Computed values

When InAs (phase not stated) is measured, the band gap is 0.36 eV (direct, approximate value). Calculations on InAs (No. 205) with PBE0 (remark: doubtful: the k-mesh, or the interpolation on it, may be too coarse) yield a calculated VBM–CBM gap of 0.68 eV. Calculations on a sheet of TiSe2 with PET-MAD-S 1.6 (machine-learned potential) yield a lowest zone-centre optic mode frequency (negative when imaginary) of 49.01 cm-1. Calculations on Au2Cu2InSn (No. 107) (shear strain of +2.25% between the [110] and [001] directions) with r2SCAN meta-GGA yield a mean nearest-neighbor separation of 2.687 angstrom, a shortest Sn–neighbor distance in the first coordination shell of 2.760 angstrom and a longest Sn–X distance (X = first-shell neighbor) of 2.972 angstrom. Calculations on HfPtS4 (No. 10) (biaxially strained by +1.6% in the (100) plane) with PBE+D3(BJ) yield a calculated VBM–CBM gap of 0.59 eV. When unstrained SrPSe3 (P21/c) is measured, the volume is 26.68 Å³/atom (diffraction). With DFT (PBE), we obtain for SrPSe3 (No. 14) (biaxially strained by -0.75% in the (001) plane) a volume per atom of 27.6 Å³ per atom. Calculations on Ge3Si3N8 (P-6) (+1% uniaxial strain along [0001]) with DFT (PBE) yield a calculated smallest valence-to-conduction band gap at the same k-point of 2.876 eV. With DFT (PBEsol), we obtain for SnSi7 (No. 115) a ΘD (elastic) of 494.6 K. Calculations on TaW2 (No. 69) (biaxially strained by +0.75% in the (001) plane) with SevenNet-0 (machine-learned potential) yield a lowest zone-centre optic mode frequency (negative when imaginary) of 62.43 cm-1. Calculations on WMoS4 (No. 187) (under biaxial strain of +3% in the (0001) plane, other dimensions fixed) with optB88-vdW yield a hole eff. mass (directional harmonic avg.) of 0.602 mₑ. In the lab, unstrained AlAs (F-43m) shows an electron mass of 0.71 m_e (density-of-states, X minimum). Calculations on zinc-blende AlAs (shear strain of +3% between the [001] and [110] directions) with DFT-LDA (remark: doubtful) yield an electron band mass of 0.31 mₑ. With HSE06@PBE, we obtain for SrCaHf2O6 (P4/mmm) (at 12 GPa) a calculated VBM–CBM gap of 5.64 eV. With DFT (PBEsol), we obtain for LaPb2TaO6 (R-3) (+1.2% shear strain between [11-20] and [0001]) a calculated VBM–CBM gap of 2.69 eV. Calculations on SrCaF4 (R-3m) with HSE06@PBE yield a calculated VBM–CBM gap of 9.13 eV. With DFT (PBEsol), we obtain for NbMoNi6 (No. 187) a volume per atom of 11.7 Å³ per atom. With DFT (PBEsol), we obtain for Hf2ZrWN4 (No. 10) a ΔEf of -1.50 eV/atom. With DFT (PBEsol), we obtain for Pb2SnCd2S5 (No. 160) a hole eff. mass (directional harmonic avg.) of 0.490 mₑ. With DFT (PBE), we obtain for GaAlN2 (P3m1) (-2% uniaxial strain along [1-100]) a mean strain normal to the load axis of 0.482 %. With DFT (PBEsol), we obtain for WMoN2 (No. 8) a ΔEf of -0.51 eV/atom. With r2SCAN meta-GGA, we obtain for Ba4InNbO8 (No. 12) (under 12 GPa) a volume per atom of 15.2 Å³ per atom. With MACE-MPA-0 (machine-learned potential), we obtain for cubic spinel CdIn2O4 a lowest zone-centre optic mode frequency (negative when imaginary) of 78.86 cm-1. Calculations on CuAuGa2Se4 (No. 82) with r2SCAN meta-GGA yield a volume per atom of 23.2 Å³ per atom. In experiments on HfTiO4 (orthorhombic alpha-PbO2 type, disordered, Pbcn), the formation enthalpy is -2034 kJ/mol (powder, 298 K, oxide-melt solution calorimetry with tabulated oxide enthalpies). With DFT (PBE), we obtain for HfTiO4 (No. 115) a ΔEf of -3.21 eV/atom. With DFT-LDA, we obtain for CoAgAl2 (No. 123) (↑↓↑↓ spin stacking of (001) planes) a density of states within about 0.4 eV of the Fermi energy of 0.423 states/eV per atom, a maximum local spin moment of 0.415 μ_B and a total energy with respect to the ferromagnetically initialised solution of -2.59 meV per Co atom. With DFT (PBE), we obtain for ScLuAl2O6 (No. 164) a static dielectric constant of 16.8.